{"compound": "Ga2TaNbO8", "space_group": "I-42d", "method": "PBEsol", "average volume per atom [Å3/atom]": 12.2}
{"compound": "orthorhombic Sn1 Ti2 Zn1", "space_group": "Pmmm", "system": "neutral vacancy on the Sn sublattice (V_Sn), relative to the pure elements, supercell of 32 atoms", "method": "PET-OMAD-S (machine-learned potential)", "E_f [eV]": 2.13}
{"compound": "orthorhombic La1 S3 Sc2", "space_group": "Immm", "method": "AM05", "remark": "doubtful: it includes the strain energy of another functional's geometry", "ΔHf [eV atom⁻¹]": -1.90}
{"compound": "monoclinic In2 S1 Se1", "space_group": "P21/m", "system": "two-dimensional (2D) nanosheet, thickness 1 layer", "method": "PBEsol+D3", "E_vac − E_VBM [eV]": 5.66}
{"compound": "rhombohedral Cr1 F3", "space_group": "R-3c", "system": "neutral native F interstitial (F_i), periodic cell with 32 atoms", "method": "PBEsol", "M_tot per cell [μ_B]": 23, "max. atomic spin moment ms [μ_B]": 2.822}
{"compound": "Ta2NbC3", "space_group": "Immm", "system": "(001) surface, 9.5 Å film", "method": "RPBE", "remark": "doubtful: it includes the strain energy of another functional's geometry", "surface energy [J m-2]": 3.20}
{"compound": "trigonal Si", "space_group": "P-3m1", "system": "neutral vacancy (V_Si), periodic cell with 36 atoms", "method": "HSEsol", "M_tot per cell [μ_B]": 2, "max. atomic spin moment ms [μ_B]": 0.197}
{"compound": "tetragonal Al1 Co2 Ga1", "space_group": "P4/mmm", "system": "(110) facet, 6.1 Å slab", "method": "LDA", "DOS within ~0.2 eV of EF [states/eV per atom]": 0.967}
{"compound": "orthorhombic MgSiN2", "space_group": "Pna21", "system": "(010) surface, 6.5 Å film", "method": "HSE06@PBE", "E_vac − E_VBM [eV]": 6.29}
{"compound": "trigonal As2 In3 Sb1", "space_group": "P3m1", "system": "neutral vacancy on the Sb sublattice (V_Sb), periodic cell with 24 atoms", "method": "PBE", "remark": "doubtful", "M_tot per cell [μ_B]": 0.447, "max. atomic spin moment ms [μ_B]": 0.087}
{"compound": "monoclinic B1 Rb1 Se3", "space_group": "P21/c", "method": "PBEsol", "cell length a [angstrom]": 7.216, "cell length b [angstrom]": 12.27, "c-axis lattice parameter [angstrom]": 6.160, "density [g cm⁻³]": 4.205, "⟨dNN⟩ [angstrom]": 2.335, "lattice parameter β (conventional cell) [deg]": 105.2, "experiment": "a = 7.279, b = 12.385, c = 6.169 Å (X-ray diffraction, on the paper's own axes)"}
{"compound": "ZrTiNbN3", "space_group": "Imm2", "method": "PBE", "remark": "doubtful: it includes the strain energy of another functional's geometry", "ΔHf [eV atom⁻¹]": -1.43}
{"compound": "trigonal Al1 As2 Ga1", "space_group": "P3m1", "system": "(11-20) facet, 4.0 Å slab", "method": "PBEsol", "surface energy [J m-2]": 0.60}
{"compound": "rhombohedral Co6 Pd1 Pt1 Si8", "space_group": "R3", "method": "GFN1-xTB (tight binding)", "average volume per atom [Å3/atom]": 12.4}
{"compound": "t-HfO2", "system": "(100) facet, 3.6 Å slab", "method": "PBE", "surface energy [J m-2]": 1.02}
{"compound": "rhombohedral Sb2 Se1 Te2", "space_group": "R3m", "system": "two-dimensional (2D) nanosheet, 2-layer", "method": "PBE+D3(BJ)", "⟨dNN⟩ [angstrom]": 2.946, "thickness between the outermost atoms [angstrom]": 17.04, "mean interlayer spacing ⟨d⟩ [angstrom]": 9.784}
{"compound": "orthorhombic Cd1 Hg1 Te3 Zn1", "space_group": "Imm2", "system": "(010) facet, 4.5 Å slab", "method": "LDA", "remark": "doubtful: it includes the strain energy of another functional's geometry", "surface energy [J m-2]": 0.28}
{"compound": "CuPt-ordered Ga2PAs", "space_group": "R3m", "system": "neutral P vacancy, 28-atom cell, from the pure elements", "method": "PET-MAD-S 1.6 (machine-learned potential)", "E_f [eV]": 3.74}
{"compound": "ScTaB2", "space_group": "Pmn21", "system": "(100) surface, 7.8 Å film", "method": "PBEsol", "surface energy [J m-2]": 2.90}
{"compound": "Pt1 S1", "system": "(101)-cut slab, film thickness ~9 Å", "method": "SCAN", "E_vac − E_VBM [eV]": 5.55}
{"compound": "hexagonal Mo1 S4 Ta1", "space_group": "P-6m2", "system": "substitutional As impurity at the S site (As_S) (next to 3 Ta), with 25% arsenic", "method": "r²SCAN+rVV10", "DOS within ~0.4 eV of EF [states/eV per atom]": 0.275}
{"compound": "rhombohedral Mg1 Zr1", "space_group": "R-3m", "method": "r2SCAN", "cell length a [angstrom]": 3.068, "c-axis lattice parameter [angstrom]": 16.48, "density [g cm⁻³]": 4.283, "⟨dNN⟩ [angstrom]": 3.068, "minimum nearest-neighbour distance [angstrom]": 3.068}
{"compound": "monoclinic Cd1 Mg1 O6 Zn4", "space_group": "Cm", "method": "MACE-MPA-0 (machine-learned potential)", "average volume per atom [Å3/atom]": 13.0}
{"compound": "monoclinic Mg1 O3 Si1", "space_group": "C2/m", "system": "(100) facet, 15.6 Å slab", "method": "PBE+D3(BJ)", "electron affinity χ [eV]": 3.40}